Computed values

zirconium(IV) selenide (space group P2₁/c, no. 14) by HSE06@PBE => calculated smallest direct gap 1.444 eV [measured: ZrSe2 (P-3m1): smallest direct gap 1.61 eV]
K2SeBr6 (space group Fm-3m) by HSE06@PBE => calculated smallest direct gap 2.986 eV
magnesium monoxide (space group Fm3̄m, no. 225), +1.5% [110] uniaxial strain by GW (G₀W₀@PBE) => calculated smallest direct gap 6.702 eV [measured: unstrained MgO (rock-salt, Fm-3m): band gap 8.0 eV (approximate value)]
Cu₂InScO₄ (space group P3̄m1, no. 164) by DFT (PBE) => calculated smallest direct gap 1.240 eV
GeBi2Sb2S7 (space group P-3m1) by rev-vdW-DF2 => calculated smallest direct gap 0.429 eV
In2O3 (space group C2/m), -2% biaxial strain in the (100) plane by DFT (PBEsol) => calculated smallest direct gap 0.924 eV [measured: unstrained In2O3 (cubic bixbyite, Ia-3): band gap 2.7 eV (single crystal, photoemission)]
zinc-blende GaAs (space group F-43m) by HSE06@PBE => calculated smallest direct gap 1.236 eV [measured: band gap 1.43 eV (bulk)]
lithium metaniobate (space group C2/m, no. 12), (001) plane strained biaxially by +2% by DFT (PBE) => calculated smallest direct gap 3.620 eV [measured: unstrained LiNbO3 (R3c): smallest direct gap 4.0 eV (single crystal, 298 K, direct transition)]
AgLi₂N (space group P4/mmm, no. 123) by DFT (PBE) => calculated smallest direct gap 0.843 eV
boron nitride (space group Fmm2, no. 42), (010) plane strained biaxially by -0.75% by GW (G₀W₀@PBE) => calculated smallest direct gap 6.297 eV [measured: BN (hexagonal (h-BN), P63/mmc): smallest direct gap 6.45 eV (film, doped, 300 K, photocurrent excitation spectroscopy)]
MgGeO3 (space group R32) by DFT (PBE) => calculated smallest direct gap 2.827 eV [measured: MgGeO3 (Pbca): optical gap 5.68 eV (polycrystal, 295 K, diffuse reflectance)]
ZrPtS₄ (space group P2/m, no. 10) by PBE0@PBE => calculated smallest direct gap 2.334 eV
Y₂GeSiO₇ (space group Cm, no. 8) by DFT (PBEsol) => calculated smallest direct gap 4.453 eV
Pb₂TiSnO₆ (space group P4mm, no. 99) by HSEsol => calculated smallest direct gap 3.239 eV
Ta₃SbO₁₀ (space group Pm, no. 6), -0.8% [100] uniaxial strain by HSE06@PBE => calculated smallest direct gap 3.908 eV
HfSSe (space group P3m1, no. 156), (0001) plane strained biaxially by +1% by r2SCAN meta-GGA => calculated smallest direct gap 1.895 eV
Pb₃Zn₃SSe₅ (space group P3m1, no. 156) by DFT (PBE) => calculated smallest direct gap 0.748 eV
RbZnF3 (space group Pm-3m), on the lattice of RbCdF3 by HSEsol => calculated smallest direct gap 5.872 eV
half-Heusler titanium cobalt antimonide (space group F4̄3m, no. 216), (111)-plane biaxial strain: +2.4%, cell clamped out of plane by DFT-LDA => calculated smallest direct gap 1.551 eV
ordered Mg₀.₅Zn₀.₅O (space group R3̄m, no. 166) by HSE06@PBE => calculated smallest direct gap 4.539 eV [measured: Mg0.5Zn0.5O (alloy, P63mc): band gap 4.5 eV (film)]
bismuth diselenide (space group C2/m, no. 12) by SCAN => calculated smallest direct gap 0.827 eV
LaYAl₂O₆ (space group Imm2, no. 44), shear strain of +3.6% between the [001] and [100] directions by HSE06@PBE => calculated smallest direct gap 6.140 eV
SnGeSTe (space group R3m), +1.12% shear strain between [1-100] and [0001] by HSE06@PBE => calculated smallest direct gap 0.528 eV
3R-MoSSe (space group R3m, no. 160) by GW (G₀W₀@PBEsol) => calculated smallest direct gap 2.067 eV